Simulation summary

r²SCANh run on Ga2SiTe (space group I-42d) finished: atomic volume = 25.7 Å^3/atom
hybrid DFT (HSE06) run on BaGa2Te4 (space group I422) finished: atomic volume = 35.6 Å^3/atom
r²SCAN+rVV10 run on Ga3SiCN3 (space group Pmn21) finished: atomic volume = 11.0 Å^3/atom
r²SCAN+rVV10 run on ThAl2 (space group P63/mmc) finished: atomic volume = 21.4 Å^3/atom; vs expt.: ThAl2 (P6/mmm): volume 23.13 Å³/atom (diffraction)
DFT (r2SCAN) run on F5GeLi (space group C2/c) finished: atomic volume = 12.2 Å^3/atom
r²SCAN+rVV10 run on beta-cadmium indium selenide (space group I-4) finished: atomic volume = 28.6 Å^3/atom
DFT (r2SCAN) run on NaSn2 (space group C2/m) finished: atomic volume = 29.6 Å^3/atom; vs expt.: volume 28.91 Å³/atom (150 K, diffraction)
DFT (r2SCAN) run on In3PdSr2 (space group Cm) finished: atomic volume = 27.7 Å^3/atom
DFT (r2SCAN) run on Ca8N5 (space group R-3), spin-unpolarized finished: atomic volume = 19.3 Å^3/atom
r²SCAN+rVV10 run on AlGa2Mg (space group Pnma) finished: atomic volume = 17.9 Å^3/atom
HSE06+D3 run on As2Se5Sn2 (space group P-3m1) finished: atomic volume = 23.2 Å^3/atom
r²SCAN+rVV10 run on AlCu2InSe4 (space group I-4) finished: atomic volume = 22.8 Å^3/atom
hybrid DFT (HSE06) run on O8Ta2VZn2 (space group C2/c) finished: atomic volume = 11.4 Å^3/atom
r²SCANh run on Bi8Ir7SbO32 (space group P1) finished: atomic volume = 12.7 Å^3/atom
DFT (r2SCAN) run on CdTe2Zn (space group I-42d), spin-unpolarized finished: atomic volume = 31.7 Å^3/atom
DFT (r2SCAN) run on Ir2La2Si (space group C2/c) finished: atomic volume = 21.7 Å^3/atom
DFT (r2SCAN) run on As2Pd7Zr (space group I4/mmm) finished: atomic volume = 16.5 Å^3/atom
DFT (r2SCAN) run on IrTi5 (space group C2/m) finished: atomic volume = 16.2 Å^3/atom
r²SCAN+rVV10 run on Ta3Se4 (space group P63/m) finished: atomic volume = 21.4 Å^3/atom
DFT (r2SCAN) run on Zr36Co (space group P-6m2), no spin finished: atomic volume = 23.3 Å^3/atom
DFT (r2SCAN) run on PtSi2Zr2 (space group Immm) finished: atomic volume = 16.9 Å^3/atom
DFT (r2SCAN) run on YMg3V4O12 (space group R3), no spin finished: atomic volume = 9.8 Å^3/atom
DFT (r2SCAN) run on NdRh3Si2 (space group Imma) finished: atomic volume = 16.1 Å^3/atom
r²SCAN+U run on zirconium vanadate (space group Pa-3) finished: atomic volume = 17.7 Å^3/atom
DFT (r2SCAN) run on BrGdTe (space group Pmmn) finished: atomic volume = 37.2 Å^3/atom
DFT (r2SCAN) run on BeGa2GeN4 (space group I-42m) finished: atomic volume = 10.3 Å^3/atom
DFT (r2SCAN) run on Al3Si4Y2 (space group Cmce) finished: atomic volume = 18.2 Å^3/atom
DFT (r2SCAN) run on O16SiZr7 (space group P1) finished: atomic volume = 11.4 Å^3/atom
DFT-PBEsol run on InLa2O2 (space group I4/mmm) finished: atomic volume = 22.9 Å^3/atom
DFT-PBEsol run on Be8Sb15Si8Sn (space group C2) finished: atomic volume = 24.1 Å^3/atom
r²SCAN+rVV10 run on LiPt2Te3 (space group P-3m1) finished: atomic volume = 24.7 Å^3/atom
DFT (r2SCAN) run on Ag2CdSeSiTe3 (space group P1) finished: atomic volume = 30.1 Å^3/atom